Simulation summary

At the PBEsol+DMFT level, V2IrCo [R-3m] (remark: not the ground state) shows a largest paramagnetic-state d-shell local moment at long times of 1.041 Bohr magnetons, a largest unscreened (instantaneous) d-shell local moment of 1.966 Bohr magnetons and a QP mass enhancement of 2.337. At the DFT (r2SCAN) level, the titanium selenide TiSe [Pnma] (-2.4% biaxial strain in the (001) plane) shows a 589 nm reflectivity of 47.73 %, an optical constant n at 589 nm of 2.864, an extinction coefficient at 589 nm of 2.643, an optical constant n at 193 nm of 2.220 and an extinction coefficient at 193 nm of 2.091. According to HSE06+D3, C₇H₄Cl₂O [P2₁] has a calculated lowest direct bandgap of 3.846 eV. According to r2SCAN+SOC, intermetallic AuCuZn₂ [Pmmn] (-1.6% biaxial strain in the (001) plane) has an electronic DOS in a window of about ±0.2 eV centered on the Fermi energy of 0.284 states/eV per atom. In experiments on GaP0.75As0.25 (alloy, F-43m), the band gap is 2.12 eV (300 K, indirect, single-crystal epitaxial film, optical measurement). According to hybrid DFT (HSE06), ordered GaP₀.₇₅As₀.₂₅ [I4̄2m] (on the lattice of Ga4P3Sb) has a calculated E_gap of 1.92 eV. According to DFT (r2SCAN), the lead iron tantalum oxide Pb₂FeTaO₆ [Pmm2] (+1% uniaxial strain along [001]) (remark: not the ground state) has a net magnetization of 0.50 μ_B/atom. At the DFT (r2SCAN) level, the bismuth ruthenium nickel oxide Bi₂RuNiO₆ [P4/mmm] shows an electronic DOS in a window of about ±0.2 eV centered on the Fermi energy of 0.329 states/eV per atom, a spin polarization P close to the Fermi level of -64.31 % and a highest spin magnetic moment among all atomic sites of 1.564 Bohr magnetons. According to r2SCAN+D3(BJ), ordered In₀.₅Ga₀.₅Se₀.₅Te₀.₅ [R3m] has a lowest zone-centre optic mode frequency (negative when imaginary) of 16.97 1/cm. According to MACE-MPA-0 (machine-learned potential), NbMnFeGa [P-43m] has a cell volume per atom of 13.7 A^3/atom. According to HSE06+D3, C₄O₂Se₄ [P2₁/c] (on the lattice of C4O2S4) has an electron effective mass of 2.51 m_0. According to DFT (r2SCAN), V2Se3 [P-31c] (on the lattice of Cr2Se3) has a ⟨d_NN⟩ of 2.508 Å and an average distance from the V site to its 6 nearest neighbors of 2.563 Å. According to PBEsol+U, the terbium platinum carbide TbPtC₂ [Amm2] (+2% uniaxial strain along [100]) has a net magnetization of 1.53 μ_B/atom. At the MS0 level, C₆CrSi₄W [P3m1] (+0.8% biaxial strain in the (0001) plane) shows a calculated E_gap of 0.00 eV. According to SCAN, tetragonal beta-Bi₂O₃ (+1% biaxial strain in the (001) plane) has a hole effective mass (harmonic mean over directions) of 2.082 m_0. Measurements on FeN (F-43m) find a volume of 9.99 Å³/atom (diffraction). According to optB86b-vdW, the iron nitride FeN [I4/mmm] has a cell volume per atom of 8.3 A^3/atom. According to DFT (PBEsol), Y6Fe4AgAu [I4/mmm] has a theoretical density of 7.406 g/cm3, a ⟨d_NN⟩ of 2.918 Å, a cell parameter a of 4.772 Å, a unit-cell parameter c of 20.90 Å and an average distance from the Fe site to its 14 nearest neighbors of 3.110 Å. According to EAM (force field), intermetallic Co₃Ni₂ [P3̄m1] has a bulk modulus B_0 of 175 GPa. According to DFT (r2SCAN), intermetallic YLu₅Ru₄Ni₂ [I4/mmm] (at 3 GPa) has a cell parameter a of 4.683 Å, a unit-cell parameter c of 19.46 Å, a theoretical density of 11.56 g/cm3, a ⟨d_NN⟩ of 2.825 Å, a min. Lu–1NN distance of 2.801 Å and a longest Lu–neighbour distance in the first coordination sphere of 3.311 Å. At the r2SCAN+SOC level, MnS6F2 [C2/m] shows a net magnetization of 0.56 μ_B/atom. At the DFT (r2SCAN) level, B2 CuPd shows an electronic DOS in a window of about ±0.2 eV centered on the Fermi energy of 0.850 states/eV per atom, a mean Fermi speed of 3.345 10⁵ m/s, a shear modulus (VRH average) of 51.39 GPa, a Hill Young's modulus E_H of 140.4 GPa, a stiffness matrix element C11 of 199.0 GPa and a stiffness matrix element C12 of 161.5 GPa. At the AM05 level, Ge₃Sn₄ [C2/m] (remark: doubtful: the average over energy may be far from the value at the Fermi level itself, and can even change the other way) shows an electronic DOS in a window of about ±0.2 eV centered on the Fermi energy of 0.449 states/eV per atom. According to r2SCAN+D3(BJ), C₁₈H₁₀S₂ [P2₁/c] has a formation enthalpy of -0.03 eV per atom. According to WC, the rubidium cadmium germanide Rb₂CdGe [Cmcm] has a calculated E_gap of 0.16 eV. According to PET-MAD-S 1.6 (machine-learned potential), intermetallic MoNiAg₂Al₆ [Amm2] (at 6 GPa) has a cell volume per atom of 14.4 A^3/atom. According to DFT (r2SCAN), ordered Cs₂Rb₀.₅K₀.₅Sb [P6̄m2] has a formation enthalpy of -0.54 eV per atom. According to DFT-LDA, the yttrium nickel manganese germanide Y₂Ni₃MnGe₄ [P4̄m2] (remark: doubtful) has a spin polarization P close to the Fermi level of 11.30 %. At the SCAN+rVV10 level, the calcium magnesium cobalt silicide CaMgCo₂Si₂ [P3̄m1] (remark: doubtful: the average over energy may be far from the value at the Fermi level itself, and can even change the other way) shows an electronic DOS in a window of about ±0.2 eV centered on the Fermi energy of 0.356 states/eV per atom and a spin polarization P close to the Fermi level of 14.51 %. At the DFT (PBEsol) level, Ge₃H₃O₆Sc [R3m] shows an electron effective mass of 0.80 m_0. According to r2SCAN+D3(BJ), W4Se5Te3 [P3m1] (-1% biaxial strain in the (0001) plane) has a cell parameter a of 3.350 Å, a unit-cell parameter c of 27.07 Å, a theoretical density of 9.547 g/cm3, a ⟨d_NN⟩ of 2.577 Å, a min. W–1NN distance of 2.533 Å and a longest W–neighbour distance in the first coordination sphere of 2.701 Å. At the HSE06+D3(BJ) level, C₁₇H₂₂B₁₀ [P1̄] (at 4 GPa) shows an electron effective mass of 2.57 m_0. According to DFT (PBEsol), intermetallic Y₃Ru₂Zn₄ [C2/m] (+2% biaxial strain in the (001) plane) has a calculated E_gap of 0.00 eV. At the hybrid DFT (HSE06) level, Sc₂Se₂Te [Immm] shows a calculated lowest direct bandgap of 2.105 eV and a hole effective mass (harmonic mean over directions) of 0.250 m_0.